First-principles data

compound & space group & case & experiment & method & remark & result \\
\hline
hcp palladium & P6₃/mmc, no. 194 & - & Pd (Fm-3m): shear modulus = 48.1 GPa (293 K), Young's modulus = 123 GPa (polycrystal, 293 K), Poisson's ratio = 0.39 (polycrystal, 295 K); Pd (fcc, Fm-3m): longitudinal speed of sound = 4540 m/s (293 K) & GGA-PBE & - & N(E) within ~0.2 eV of E_F 2.449 states/eV per atom; avg. Fermi velocity v_F 2.341 10⁵ m/s; polycrystalline shear modulus in the Voigt-Reuss-Hill approximation 34.89 GPa; Young's modulus E in the Hill approximation 97.82 GPa; Poisson's ratio from the Hill-averaged bulk and shear moduli 0.402; longitudinal wave speed c_L in a polycrystal 4.303 km s⁻¹ \\
Pb₂TiZrO₆ & P4/mmm, no. 123 & - & - & rSCAN & doubtful: it includes the strain energy of another functional's geometry & enthalpy of formation -2.6 eV atom⁻¹ \\
Cd₂HgBr₃I₃ & I4̄m2, no. 119 & at 2 gigapascals & - & PBE+D3(BJ) & - & cell volume per atom 31 Å³ per atom \\
Sn₂GeSi₃N₈ & Pm, no. 6 & -2.4% uniaxial deformation along [001] & - & r²SCAN & - & electron band mass 0.35 m₀ \\
RuCo3GeSi3 & R3 & +1.6% uniaxial strain along [11-20] & - & GGA-PBE & - & N(E) within ~0.2 eV of E_F 0.582 states/eV per atom; spin polarization around the Fermi energy -54.86 %; largest atomic spin magnetic moment 0.311 μ_B; ΔE vs. the undeformed cell 2.229 meV atom⁻¹; uniaxial stress σ (positive in tension) 3.606 GPa \\
ReSTe & R3m, no. 160 & at 3 gigapascals & - & PBE+D3(BJ) & - & relative volume change -4.357 % \\
KSnI₂Br & P4/mmm, no. 123 & - & - & AM05 & - & enthalpy of formation -1.1 eV atom⁻¹ \\
ordered Si₀.₅Ge₀.₅ & P3̄m1, no. 164 & - & - & GGA-PBEsol & - & cell parameter a 3.904 Å; lattice constant c 6.449 Å; volumetric mass density 3.929 g/cc; mean nearest-neighbour (NN) spacing 2.393 Å \\
Al₃P₃N₈ & P6̄, no. 174 & - & - & LDA & - & cell volume per atom 11 Å³ per atom \\
InAlO₃ & R3c, no. 161 & (112̄0) biaxial strain, ε = +1% & - & BLYP+D3 & - & electron band mass 0.30 m₀ \\
MnAl2O4 & Fd-3m & on the lattice of MnV2O4 & unstrained MnAl2O4 (cubic, Fd-3m): ordered moment = 3.91 μB (for Mn, 4.2 K) & SCAN & - & largest atomic spin magnetic moment 4.513 μ_B \\
ordered GeS₀.₂₅Se₀.₇₅ & Cc, no. 9 & - & - & LDA & doubtful: it includes the strain energy of another functional's geometry & enthalpy of formation -0.2 eV atom⁻¹ \\
ordered Ga₀.₅Al₀.₅Bi & P4̄m2, no. 115 & +1% uniaxial deformation along [001] & - & GGA-PBE & doubtful; without LO-TO splitting & highest phonon wavenumber at q = 0 (without LO–TO splitting) 266 cm-1 \\
ordered Hf₀.₇₅Zr₀.₂₅Se₂ & Cmmm, no. 65 & - & - & GGA-PBEsol & - & cell volume per atom 22 Å³ per atom \\
KCu₃O₂ & R3̄m, no. 166 & at 2.5 gigapascals & - & GGA-PBEsol & - & cell volume per atom 16 Å³ per atom \\
TiRuO₃ & R3c, no. 161 & - & - & LAK & - & calculated VBM–CBM gap 0.8 eV \\
WMo3S4Se4 & P3m1 & -1% biaxial strain in the (0001) plane & - & r²SCAN+rVV10 & doubtful & electron band mass 0.62 m₀ \\
PbGe₉ & Imm2, no. 44 & - & - & GFN1-xTB (tight binding) & - & cell volume per atom 26 Å³ per atom \\
Mn4NiZn5 & Cmmm & - & - & GGA-PBEsol & - & cell parameter a 4.124 Å; cell parameter along the b axis 20.59 Å; lattice constant c 2.921 Å; volumetric mass density 8.108 g/cc; mean nearest-neighbour (NN) spacing 2.504 Å; minimum first-shell distance around Mn 2.529 Å \\
AlB7N8 & Cm & - & - & PET-MAD-S 1.6+D3(BJ) (machine-learned potential) & - & cell volume per atom 9 Å³ per atom \\
BaSrTi₂O₆ (BST50) & Pm, no. 6 & -3% uniaxial deformation along [100] & BaSrTi2O6 (alloy, Pm-3m): smallest direct gap = 3.96 eV (film, optical transmittance) & LDA+U & - & calculated minimum vertical band gap 2.691 eV \\
Tl2SnCl6 & Fm-3m & -2.4% biaxial strain in the (001) plane & - & PBEsol0 & - & calculated minimum vertical band gap 4.230 eV \\
L10 AuCu & P4/mmm & -0.5% biaxial strain in the (001) plane & - & r²SCAN & - & N(E) within ~0.2 eV of E_F 0.266 states/eV per atom; average of the two in-plane principal stresses (tension taken as positive) -0.825 GPa \\
FeCo₂Ni & R3̄m, no. 166 & - & - & GGA-PBE & - & cell parameter a 2.500 Å; lattice constant c 24.61 Å; volumetric mass density 8.691 g/cc; mean nearest-neighbour (NN) spacing 2.498 Å \\